According to PBE, delta2-MoN (-0.75% uniaxial strain along [1-100]) has a V/N of 10.0 A^3/atom. In the lab, unstrained MoN (P63mc) shows a volume of 10.01 Å³/atom (diffraction). At the PBE level, Ge3Si3N8 in R3 (+1% biaxial strain in the (0001) plane) shows a V/N of 10.8 A^3/atom. According to MACE-MPA-0+D3(BJ) (machine-learned potential), AgLiTa₂O₆ in #65 has a VRH shear modulus G of 92.39 GPa, a Young's modulus (Voigt–Reuss–Hill average) of 233.8 GPa, a ν_H of 0.265, a polycrystalline longitudinal sound velocity of 6.031 km/s, an aggregate shear-wave velocity V_S of 3.409 km/s and an elastic Debye temperature θ_D of 493.6 K. According to PBE, Y₃NiAlS₇ in #173 (-2% biaxial strain in the (0001) plane) (remark: not the ground state) has a strain energy of 5.301 meV atom⁻¹ and an avg. in-plane stress (+ = tension) of -2.071 GPa.